orthorhombic ordered Nb0.5Ta0.5Mo2 [Cmm2, #35] by SevenNet-l3i5 (machine-learned potential) (remark: without LO-TO splitting) → top optical phonon 223 cm-1
orthorhombic Nb4Mo3Pt [Pmmm, #47], +4.5% (001) biaxial strain by HSEsol (remark: without LO-TO splitting) → top optical phonon 262 cm-1
rhombohedral K4ZnSb2 [R-3m, #166] by PET-OMAD-S+D3(BJ) (machine-learned potential) (remark: without LO-TO splitting) → top optical phonon 295 cm-1
cubic HfRu2Si [Fm-3m, #225] by PBEsol (remark: without LO-TO splitting) → top optical phonon 249 cm-1
cubic PdCoIn2 [Fm-3m, #225] by HSE06 (remark: without LO-TO splitting) → top optical phonon 158 cm-1
orthorhombic HfAl2 [Cmmm, #65] by SevenNet-l3i5 (machine-learned potential) (remark: without LO-TO splitting) → top optical phonon 334 cm-1
rhombohedral Zr3N2 [R-3m, #166], at a pressure of 4.5 GPa by HSE06 (remark: without LO-TO splitting) → top optical phonon 519 cm-1
tetragonal K2TlInCl8 [I-4, #82] by r2SCAN (remark: without LO-TO splitting) → top optical phonon 314 cm-1
orthorhombic BaVN3 [Cmcm, #63] by HSE06 (remark: without LO-TO splitting) → top optical phonon 1201 cm-1
BAl2PAs2 [I-4m2] by PBEsol (remark: without LO-TO splitting) → top optical phonon 591 cm-1
orthorhombic W2Co [Fmmm, #69] by PBEsol (remark: without LO-TO splitting) → top optical phonon 239 cm-1
orthorhombic LaZnGa [Ima2, #46] by PBEsol (remark: without LO-TO splitting) → top optical phonon 193 cm-1
tetragonal Ag2Cu2TiSe4 [I-42m, #121], with the lattice vectors of Ag2Cu2TiS4 by PBE0 (remark: without LO-TO splitting) → top optical phonon 366 cm-1
Be5Pt [F-43m], +3.38% shear strain between [001] and [110] by r2SCAN (remark: without LO-TO splitting) → top optical phonon 900 cm-1
B4PAs2Sb [Pmm2] by r2SCAN (remark: without LO-TO splitting) → top optical phonon 757 cm-1
tetragonal LaCo2Ge2 [I4/mmm, #139] by MACE-MPA-0 (machine-learned potential) (remark: without LO-TO splitting) → top optical phonon 261 cm-1
rhombohedral TiNb4 [R-3m, #166] by PBEsol (remark: without LO-TO splitting) → top optical phonon 211 cm-1
cubic Li3Pb [Fm-3m, #225], at a pressure of 3 GPa by BEEF-vdW (remark: doubtful: the result may have an error that comes from the set-up or the analysis; without LO-TO splitting) → top optical phonon 425 cm-1
rhombohedral MgAl2TiO6 [R-3, #148] by PBEsol (remark: without LO-TO splitting) → top optical phonon 674 cm-1
tetragonal ordered BeMg0.5Cd0.5Se2 [I-4, #82] by PBEsol (remark: without LO-TO splitting) → top optical phonon 506 cm-1
tetragonal YScSbAsO8 [I-4m2, #119] by r2SCAN (remark: without LO-TO splitting) → top optical phonon 901 cm-1
monoclinic ordered In0.6Ga0.4P0.8Sb0.2 [Cm, #8], +1.5% shear deformation between [100] and [010] by PBEsol (remark: without LO-TO splitting) → top optical phonon 353 cm-1
1T-PtS2 [P-3m1, #164], (10-10)-plane biaxial strain: +3%, cell clamped out of plane by HSE06+D3 (remark: without LO-TO splitting) → top optical phonon 346 cm-1; vs experiment: PtS2 (P-3m1): highest zone-centre phonon 343 cm⁻¹ (film, Raman)
tetragonal Mn2P [I4/mcm, #140], +3.6% shear deformation between [001] and [110] by PET-OMAD-S (machine-learned potential) (remark: without LO-TO splitting) → top optical phonon 551 cm-1